LiMgFeV2O8 in Cm, no. 8; r2SCAN+U; largest atomic moment 3.99 μB; magnetisation 0.00 T; lead of parallel spins over the best other order -3 meV per magnetic atom
U3Ni3Bi4 in I-43d; GGA-PBEsol; largest atomic moment 1.91 μB; magnetisation 0.33 T; size of the spin polarisation at Fermi level 100 %; lead of parallel spins over the best other order 26 meV per magnetic atom
manganese(II) fluoride in P-31m, no. 162; r2SCAN+U; largest atomic moment 4.30 μB; magnetisation 0.50 T; lead of parallel spins over the best other order -20.5 meV per magnetic atom [experiment: MnF2 (rutile, P42/mnm): ordered moment 5 μB (for Mn)]
ZnMnO2 in Cm, no. 8; r2SCAN+U; largest atomic moment 4.02 μB; magnetisation 0.00 T; lead of parallel spins over the best other order -86 meV per magnetic atom
CeRhBi in Pnma, no. 62; r²SCAN; largest atomic moment 0.85 μB; magnetisation 0.00 T; size of the spin polarisation at Fermi level 0.0 %; lead of parallel spins over the best other order -6 meV per magnetic atom
CuMgNi3O5 in C2/m, no. 12; r2SCAN+rVV10; largest atomic moment 1.60 μB; magnetisation 0.00 T; lead of parallel spins over the best other order -150.9 meV per magnetic atom
CuCo3O6 in R32, no. 155; r2SCAN+U; largest atomic moment 0.95 μB; magnetisation 0.00 T; lead of parallel spins over the best other order -8 meV per magnetic atom
β-nickel hydroxide; r2SCAN+rVV10; largest atomic moment 1.68 μB; magnetisation 0.00 T; lead of parallel spins over the best other order -2 meV per magnetic atom [experiment: ordered moment 2 μB (beta, brucite type, powder, for Ni, neutron diffraction)]
Li3Fe5S8 in Pm, no. 6; r²SCAN (remark: the magnetic order is undecided); largest atomic moment 3.53 μB; magnetisation 0.00 T; size of the spin polarisation at Fermi level 0.0 %; lead of parallel spins over the best other order -230 meV per magnetic atom
chromium monosilicide in P213, no. 198; r²SCAN; largest atomic moment 1.92 μB; magnetisation 0.00 T; size of the spin polarisation at Fermi level 0.0 %; lead of parallel spins over the best other order -20 meV per magnetic atom
BiMnO(AsO4) in P-1, no. 2; r2SCAN+U; largest atomic moment 4.22 μB; magnetisation 0.00 T; lead of parallel spins over the best other order -3 meV per magnetic atom
Mn2NiIr in P4/mmm, no. 123; r²SCAN; largest atomic moment 3.59 μB; magnetisation 0.00 T; size of the spin polarisation at Fermi level 0.0 %; lead of parallel spins over the best other order -11 meV per magnetic atom
Na3MoF6 in Fm-3m, no. 225; r2SCAN+U (remark: the magnetic order is undecided); largest atomic moment 1.71 μB; magnetisation 0.24 T; lead of parallel spins over the best other order 0.0 meV per magnetic atom
Mn2Co in Pnma, no. 62; r²SCAN; largest atomic moment 3.43 μB; magnetisation 0.00 T; size of the spin polarisation at Fermi level 0.0 %; lead of parallel spins over the best other order -143 meV per magnetic atom
Ba4Fe3PtO12 in Im-3, no. 204; GGA-PBE; largest atomic moment 2.83 μB; magnetisation 0.55 T; size of the spin polarisation at Fermi level 84 %; lead of parallel spins over the best other order 50 meV per magnetic atom
Li2MnO2 in Immm, no. 71; GGA-PBE; largest atomic moment 2.48 μB; magnetisation 0.00 T; lead of parallel spins over the best other order -73.4 meV per magnetic atom
Al2CrSe4 in P42/mnm, no. 136; r²SCAN; largest atomic moment 3.58 μB; magnetisation 0.26 T; lead of parallel spins over the best other order 3 meV per magnetic atom
α-NaMnO2 in C2/m; r2SCAN+U; largest atomic moment 3.32 μB; magnetisation 0.00 T; lead of parallel spins over the best other order -48 meV per magnetic atom [experiment: ordered moment 2.92 μB (for Mn, neutron powder diffraction)]
YMn2As2 in I4/mmm, no. 139; r²SCAN; largest atomic moment 3.69 μB; magnetisation 0.00 T; size of the spin polarisation at Fermi level 0.0 %; lead of parallel spins over the best other order -137 meV per magnetic atom
dittmarite-type KNiPO4·H2O; r2SCAN+U; largest atomic moment 1.71 μB; magnetisation 0.00 T; lead of parallel spins over the best other order -3 meV per magnetic atom
U3TiSb5 in P63/mcm, no. 193; GGA-PBEsol; largest atomic moment 2.19 μB; magnetisation 0.43 T; size of the spin polarisation at Fermi level 86 %; lead of parallel spins over the best other order 27 meV per magnetic atom
ThCr2Si2-type TlCo2Se2 in I4/mmm; r2SCAN+rVV10; largest atomic moment 2.16 μB; magnetisation 0.00 T; size of the spin polarisation at Fermi level 0.0 %; lead of parallel spins over the best other order -10 meV per magnetic atom [experiment: ordered moment 0.46 μB (for Co, incommensurate helical structure, moments in ab-plane, neutron diffraction)]
TiW in Fd-3m, no. 227; r²SCAN; largest atomic moment 0.66 μB; magnetisation 0.30 T; size of the spin polarisation at Fermi level 23 %; lead of parallel spins over the best other order 7 meV per magnetic atom
MnRuBr5 in C2, no. 5; r2SCAN+U+rVV10; largest atomic moment 4.45 μB; magnetisation 0.00 T; lead of parallel spins over the best other order -27 meV per magnetic atom
URhPtSi2 in P4/nmm, no. 129; r²SCAN; largest atomic moment 2.40 μB; magnetisation 0.00 T; size of the spin polarisation at Fermi level 0.0 %; lead of parallel spins over the best other order -200 meV per magnetic atom
CuFeS4 in P21/c, no. 14; GGA-PBE; largest atomic moment 0.23 μB; magnetisation 0.04 T; size of the spin polarisation at Fermi level 12 %; lead of parallel spins over the best other order 4 meV per magnetic atom
Sr4MnO5 in C2/m, no. 12; r2SCAN+U; largest atomic moment 3.82 μB; magnetisation 0.00 T; lead of parallel spins over the best other order -89 meV per magnetic atom
MoNBr2 in Ama2, no. 40; r2SCAN+rVV10 (remark: the magnetic order is undecided); largest atomic moment 0.42 μB; magnetisation 0.12 T; lead of parallel spins over the best other order 0.0 meV per magnetic atom
PrCuPtO4 in C2/c; GGA-PBE (remark: 4f moments left out); largest atomic moment 0.25 μB; magnetisation 0.05 T; size of the spin polarisation at Fermi level 83 %; lead of parallel spins over the best other order 1 meV per magnetic atom
Cs2CrS3 in C2/m, no. 12; r²SCAN; largest atomic moment 1.61 μB; magnetisation 0.00 T; lead of parallel spins over the best other order -57 meV per magnetic atom
Fe4Co3Ga in R-3m; GGA-PBE; largest atomic moment 2.73 μB; magnetisation 1.80 T; size of the spin polarisation at Fermi level 27 %; lead of parallel spins over the best other order 148 meV per magnetic atom
NaMnAs in P4/nmm, no. 129; GGA-PBE; largest atomic moment 3.44 μB; magnetisation 0.00 T; lead of parallel spins over the best other order -369 meV per magnetic atom [experiment: ordered moment 4 μB (tetragonal Cu2Sb-type, powder, for Mn, neutron diffraction)]